Computed values

Q: What does PBE give for a (010)-oriented surface of Ba2Ge (barium germanide) (Pnma, #62) (8.2 Å film)?
A: The E_vac − EF is 2.22 eV.

Q: What does PET-MAD-S 1.6+D3(BJ) (machine-learned potential) give for an isolated sheet of InS (indium sulfide) (P63/mmc, #194) (1 layer)?
A: The cleavage energy Ecl is 0.31 J/m2.

Task: estimate the r2SCAN result for a neutral V_Al center (site 1 of 4) in ZnAl6SiN8 (Pm, #6) (32-atom cell).
Answer: total spin magnetic moment of the cell 3 μB and maximum spin magnetic moment on a single atom 0.577 μB

Task: estimate the HSE06@PBE result for a (100)-oriented surface of BaTeS2 (P-421m, #113) (3.6 Å film).
Answer: VBM depth below vacuum 4.86 eV

Q: What does PBEsol give for a (110)-oriented surface of RuCoSi4 (ruthenium cobalt silicide) (C2/m, #12) (3.6 Å film)?
A: The E_vac − EF is 4.68 eV.

Task: estimate the PBE result for SnGe2Si21 (Cmm2, #35).
Answer: D_calc 2.637 g/cm3, avg. NN distance rNN 2.374 Å, lattice constant a 9.527 Å, lattice parameter b 11.72 Å, lattice parameter c 9.627 Å and mean interatomic distance between germanium and its 4 nearest neighbouring atoms 2.430 Å

Task: estimate the HSE06 result for a neutral C-on-Co antisite in CoC2N2S2 (C2/m) (28-atom cell) (remark: doubtful).
Answer: calculated width of the largest electronic gap close to EF 1.252 eV, calculated E_LUMO − E_HOMO 1.252 eV, total spin magnetic moment of the cell 3 μB and maximum spin magnetic moment on a single atom 0.941 μB
In experiments on undoped CoC2N2S2 (C2/m), the band gap is 3.2 eV (powder, diffuse reflectance).

Q: What does PBE give for Li4InGa3Se8 (lithium indium gallium selenide) (R3m, #160)?
A: The formation energy referenced to the R3m phases of LiInSe2 and LiGaSe2 is 0.709 meV per atom.

Q: What does rev-vdW-DF2 give for a sheet of Ge2SSe (P21/m) (4 layers)?
A: The VBM depth below vacuum is 4.88 eV.
Experimentally, Ge2SSe (alloy, Pnma) has an ionisation energy of 5.6 eV (XPS).

Task: estimate the r2SCAN+D3(BJ) result for InGaS2 (indium gallium sulfide) (P63mc, #186).
Answer: calculated width of the largest electronic gap close to EF 1.502 eV and calculated E_LUMO − E_HOMO 1.502 eV

Task: estimate the PET-OMAD-S (machine-learned potential) result for an Al_Cd center in antiperovskite Ni3CdC (1 in 8).
Answer: substitution energy -1.28 eV

Task: estimate the PBEsol result for a neutral S_Te center in Li3NbS2Te2 (Cmm2, #35) (32-atom cell).
Answer: average outward relaxation of the first-neighbor shell around the defect -0.293 Å and max. displacement of host atoms 0.350 Å

Q: What does SevenNet-0 (machine-learned potential) give for Nb3S4 (niobium sulfide) (P63/m, #176)?
A: The average volume per atom is 19.7 A^3/atom.

Task: estimate the PBEsol result for intermetallic CuBi (P63/mmc, #194).
Answer: formation energy 0.08 eV per atom

Task: estimate the r2SCAN result for SnSi4 (tin silicide) (C2/m, #12).
Answer: mean interatomic distance between silicon and its 4 nearest neighbouring atoms 2.426 Å

Q: What does LDA+U give for a Bi_Ti center in natisite-type Li2TiSiO5 (1 in 4)?
A: The calculated width of the largest electronic gap close to EF is 1.930 eV and the calculated E_LUMO − E_HOMO is 0.000 eV.